Computed values

Q: What does r2SCAN+rVV10 give for the (001) surface plane of stishovite (SiO2) [No. 136] (thickness t = 6.7 Å)?
A: The ionization potential is 7.18 eV.
As measured, SiO2 (amorphous) has an ionisation energy of 9.4 eV.

Task: estimate the DFT (r2SCAN) result for a sheet of CdCl2.
Answer: ionization potential 8.33 eV

Q: What does DFT (r2SCAN) give for a sheet of MoSeTe [No. 8] (2L) (remark: doubtful)?
A: The ionization potential is 5.00 eV.

Task: estimate the PBE+D4 result for the (11-20) surface of wurtzite InN [P63mc] (7.0 Å film).
Answer: ionization potential 5.31 eV

Q: What does DFT (LDA) give for the Al2In2PAs3(010) surface [No. 8] (thickness t = 6.1 Å)?
A: The ionization potential is 5.42 eV.

Task: estimate the r2SCAN+D3(BJ) result for a sheet of In4TeSeS2 [Cm] (2 layers) (remark: doubtful).
Answer: ionization potential 5.66 eV

Q: What does DFT (LDA) give for the Ag5Cl3Br2(100) surface [No. 71] (thickness t = 5.9 Å)?
A: The ionization potential is 5.65 eV.

Task: estimate the DFT-PBEsol result for a sheet of Mo4Se5S3 (remark: doubtful).
Answer: ionization potential 5.46 eV

Q: What does DFT-PBE give for the Cd5STe4(11-20) surface [No. 160] (thickness t = 8.9 Å)?
A: The ionization potential is 4.99 eV.

Task: estimate the DFT-PBE result for the Ga2InAs3(100) surface [No. 119] (thickness t = 8.3 Å).
Answer: ionization potential 4.88 eV

Q: What does HSE06@PBE give for the (100) surface of Cd3SeS2 [Imm2] (10.4 Å film)?
A: The ionization potential is 6.46 eV.

Task: estimate the SCAN result for a sheet of SnGeS2Se2 [No. 6] (1-layer-thick film) (remark: doubtful).
Answer: ionization potential 6.46 eV

Q: What does HSE06@PBE give for a (110) film of Si2N2O (~14 Å thick, outermost N replaced by P)?
A: The ionization potential is 6.42 eV.

Q: What does PBE+D3(BJ) give for the Li3SbO4(100) surface [No. 139] (thickness t = 10.4 Å)?
A: The ionization potential is 5.76 eV.

Task: estimate the HSE06@PBE result for the GaInPAs(010) surface [No. 8] (thickness t = 4.1 Å).
Answer: ionization potential 5.67 eV

Q: What does DFT (r2SCAN) give for the (110) surface of zinc-blende GaP [F-43m] (7.8 Å film)?
A: The ionization potential is 5.66 eV.
In experiments on it, the ionisation energy is 6.01 eV ((110) face).

Q: What does DFT (LDA) give for a sheet of AgScP2S6 [No. 163] (2L)?
A: The ionization potential is 6.31 eV.

Q: What does hybrid DFT (HSE06) give for the (100) surface of LaCuOS [P4/nmm] (7.9 Å film)?
A: The ionization potential is 4.59 eV.

Task: estimate the DFT-PBEsol result for the (11-20) surface of ZnSiCS [R3m] (8.2 Å film).
Answer: ionization potential 4.87 eV

Task: estimate the hybrid DFT (HSE06) result for the SnMgN2(11-20) surface [No. 160] (thickness t = 5.1 Å).
Answer: ionization potential 5.66 eV

Q: What does DFT-PBEsol give for a sheet of Pb3GeSSe2Te (remark: doubtful)?
A: The ionization potential is 4.46 eV.

Q: What does hybrid DFT (HSE06) give for the wurtzite GaAs(11-20) surface [No. 186] (thickness t = 8.0 Å)?
A: The ionization potential is 5.58 eV.
Experiment gives GaAs (F-43m) an ionisation energy of 5.4 eV.

Task: estimate the PBE+D3(BJ) result for the ZnCdSSe(11-20) surface [No. 160] (thickness t = 8.0 Å).
Answer: ionization potential 5.84 eV

Task: estimate the WC result for the wurtzite ZnS(11-20) surface [No. 186] (thickness t = 7.7 Å).
Answer: ionization potential 6.31 eV
As measured, ZnS (phase not stated) has an ionisation energy of 7.6 eV.

Task: estimate the DFT-PBE result for the polar orthorhombic HfO2(010) surface [No. 29] (thickness t = 10.1 Å).
Answer: ionization potential 7.04 eV

Q: What does DFT-PBE give for the ZnHgCd3Te5(010) surface [No. 8] (thickness t = 6.8 Å)?
A: The ionization potential is 5.10 eV.

Q: What does DFT (LDA) give for the HgCdSTe(11-20) surface [No. 156] (thickness t = 4.3 Å)?
A: The ionization potential is 5.72 eV.

Task: estimate the PBE+D3(BJ) result for a sheet of PtS2 [P-3m1] (1 layer).
Answer: ionization potential 6.34 eV

Q: What does SCAN give for the AlIn2As2Sb(100) surface [No. 44] (thickness t = 8.7 Å)?
A: The ionization potential is 5.04 eV.

Task: estimate the DFT-PBEsol result for the Ga3AsSb2(100) surface [No. 119] (thickness t = 4.2 Å).
Answer: ionization potential 4.82 eV

Q: What does DFT-PBE give for the SnPbS2(100) surface [No. 12] (thickness t = 14.4 Å) (remark: doubtful: the k-points may have missed a band edge, or a crossing of bands)?
A: The ionization potential is 4.16 eV.

Q: What does DFT-PBEsol give for a sheet of Sn2ZrPtS4Se4?
A: The ionization potential is 5.88 eV.